Calculated properties

Compound & Space group & System & measured & Method & Remark & Result \\
\hline
Pt5Pb & Cmmm & - & - & r2SCAN+rVV10 & - & density of states within about 0.2 eV of the Fermi level 0.866 states/eV per atom \\
CrB & Cmcm & +3.6% shear strain between [100] and [010] & - & SCAN+rVV10 & - & density of states within about 0.2 eV of the Fermi level 0.594 states/eV per atom; mean Fermi velocity 3.642 10⁵ m/s; energy relative to the unstrained cell 7.712 meV/atom; shear stress 8.378 GPa \\
hexagonal Sn$_2$PbFe$_3$ & P6/mmm, no. 191 & - & - & DFT-PBEsol & not the ground state & density of states within about 0.2 eV of the Fermi level 0.807 states/eV per atom; spin polarisation near the Fermi level -17.35 %; shear modulus (Hill average) 57.73 GPa; Young's modulus (Hill average) 147.1 GPa; elastic constant C11 194.9 GPa; elastic constant C12 91.49 GPa \\
orthorhombic VZrHf$_2$N$_4$ & Pmmm, no. 47 & - & - & TM & doubtful: the run may have ended in a false, metastable or unconverged electronic or spin state & density of states within about 0.2 eV of the Fermi level 0.515 states/eV per atom; largest spin moment on one atom 0.000 μB \\
tetragonal RuMo$_3$ & P4/mmm, no. 123 & - & - & DFT (LDA) & - & density of states within about 0.2 eV of the Fermi level 1.140 states/eV per atom; mean Fermi velocity 3.613 10⁵ m/s \\
Hf2MoTiN2 & Amm2 & - & - & DFT-HSE06 & - & density of states within about 0.2 eV of the Fermi level 0.335 states/eV per atom \\
VMo & Cmm2 & on the lattice of NbMo & - & DFT (LDA) & - & density of states within about 0.2 eV of the Fermi level 1.125 states/eV per atom \\
hexagonal Ni$_2$Y$_2$Te & P$\bar{6}$m2, no. 187 & - & - & LDA (VWN) & - & density of states within about 0.2 eV of the Fermi level 1.190 states/eV per atom \\
tetragonal Cu$_2$AuAg$_5$ & I4/mmm, no. 139 & - & - & r2SCAN+SOC & - & density of states within about 0.2 eV of the Fermi level 0.264 states/eV per atom \\
tetragonal Ga$_3$Sc$_2$La & P4/mmm, no. 123 & +1.6% biaxial strain in the (001) plane, other dimensions held & - & WC & - & density of states within about 0.2 eV of the Fermi level 0.545 states/eV per atom \\
CuIn4P4Se & R3m & - & - & DFT-r2SCAN & - & density of states within about 0.2 eV of the Fermi level 0.325 states/eV per atom \\
WTiMoS6 & P3m1 & - & - & MS-B86bl & - & density of states within about 0.2 eV of the Fermi level 0.161 states/eV per atom \\
hexagonal AlCu$_3$ & P6$_3$/mmc, no. 194 & - & - & DFT-HSE06 & - & density of states within about 0.2 eV of the Fermi level 0.270 states/eV per atom \\
tetragonal GaAlRu$_2$ & P4/mmm, no. 123 & - & - & DFT-HSE06 & - & density of states within about 0.2 eV of the Fermi level 0.701 states/eV per atom; mean Fermi velocity 5.147 10⁵ m/s; shear modulus (Hill average) 114.2 GPa; Young's modulus (Hill average) 293.8 GPa; elastic constant C11 392.1 GPa; elastic constant C12 127.2 GPa \\
tetragonal YGeS & P4/nmm, no. 129 & - & - & optB88-vdW & - & density of states within about 0.2 eV of the Fermi level 0.339 states/eV per atom \\
tetragonal Ni$_2$Nb$_2$Y & I4/mmm, no. 139 & - & - & DFT-HSE06 & - & density of states within about 0.2 eV of the Fermi level 1.042 states/eV per atom \\
trigonal In$_2$AuPd$_2$ & P3m1, no. 156 & - & - & SG4 & - & density of states within about 0.2 eV of the Fermi level 0.393 states/eV per atom \\
monoclinic TaTiSi$_2$ & P2/m, no. 10 & on the lattice of TiTaAl2 & - & SG4 & - & density of states within about 0.2 eV of the Fermi level 0.814 states/eV per atom; mean Fermi velocity 4.064 10⁵ m/s \\
tetragonal HgAg$_2$SbTe$_4$ & I$\bar{4}$2m, no. 121 & - & - & mTASK & - & density of states within about 0.2 eV of the Fermi level 0.395 states/eV per atom \\
rhombohedral HfAl$_2$N$_2$ & R$\bar{3}$m, no. 166 & - & - & BEEF-vdW & - & density of states within about 0.2 eV of the Fermi level 0.309 states/eV per atom \\
orthorhombic NbWCSi & Pmm2, no. 25 & on the lattice of WMoCSi & - & r2SCAN+SOC & - & density of states within about 0.2 eV of the Fermi level 0.540 states/eV per atom; mean Fermi velocity 3.620 10⁵ m/s \\
tetragonal TiRu$_2$CN$_2$ & I4/mmm, no. 139 & - & - & LAK & - & density of states within about 0.2 eV of the Fermi level 0.972 states/eV per atom \\
tetragonal InNb$_3$ & P4/mmm, no. 123 & - & - & DFT-HSE06 & - & density of states within about 0.2 eV of the Fermi level 0.433 states/eV per atom \\
tetragonal SnCd$_4$Se$_5$ & I4/mmm, no. 139 & on the lattice of Cd4SnS5 & - & DFT-r2SCAN & - & density of states within about 0.2 eV of the Fermi level 0.137 states/eV per atom \\
MgLaZn2Cd & I-4m2 & on the lattice of MgLaZn2In & - & rSCAN & - & density of states within about 0.2 eV of the Fermi level 0.793 states/eV per atom \\
rhombohedral NiIr$_2$Ba & R3m, no. 160 & - & - & DFT-PBEsol & - & density of states within about 0.2 eV of the Fermi level 1.022 states/eV per atom; mean Fermi velocity 1.103 10⁵ m/s; shear modulus (Hill average) 42.07 GPa; Young's modulus (Hill average) 111.8 GPa; elastic constant C11 310.8 GPa; elastic constant C12 132.0 GPa \\
La2Fe2O3S2 & I4/mmm & - & ordered moment 3.3 μB (anti-Sr2MnO2Mn2Sb2 type, tetragonal, for Fe, 1.8 K, neutron powder diffraction) & rev-vdW-DF2+SOC & - & density of states within about 0.2 eV of the Fermi level 0.496 states/eV per atom; largest spin moment on one atom 3.307 μB; largest orbital moment on one atom, in size 0.050 μB \\
tetragonal Bi$_3$Zn$_4$Cs & P4/mmm, no. 123 & - & - & DFT-PBEsol & - & density of states within about 0.2 eV of the Fermi level 0.130 states/eV per atom; shear modulus (Hill average) 5.07 GPa; Young's modulus (Hill average) 14.22 GPa; elastic constant C11 34.42 GPa; elastic constant C12 24.59 GPa; elastic constant C13 20.56 GPa \\
tetragonal Pd$_2$InAu & P4mm, no. 99 & - & - & DFT-r2SCAN & - & density of states within about 0.2 eV of the Fermi level 0.329 states/eV per atom \\
orthorhombic Nb$_2$Hf$_2$CN & Cmmm, no. 65 & on the lattice of Hf2Zr2CN & - & DFT-PBEsol & - & density of states within about 0.2 eV of the Fermi level 0.530 states/eV per atom; Drude plasma energy (mean over directions) 3.790 eV; resistivity times mean free path, ρλ (mean over directions) 14.62 10⁻¹⁶ Ω m² \\
half-Heusler NbCoSb & F$\bar{4}$3m, no. 216 & - & - & DFT-r2SCAN & doubtful: the cells may be in different spin or electronic states, so their differences needn't come from the stated change & density of states within about 0.2 eV of the Fermi level 1.430 states/eV per atom; mean Fermi velocity 2.243 10⁵ m/s; Drude plasma energy (mean over directions) 3.887 eV; resistivity times mean free path, ρλ (mean over directions) 9.726 10⁻¹⁶ Ω m² \\
rhombohedral Al$_3$InNSb$_3$ & R3m, no. 160 & - & - & MS0 & - & density of states within about 0.2 eV of the Fermi level 0.103 states/eV per atom \\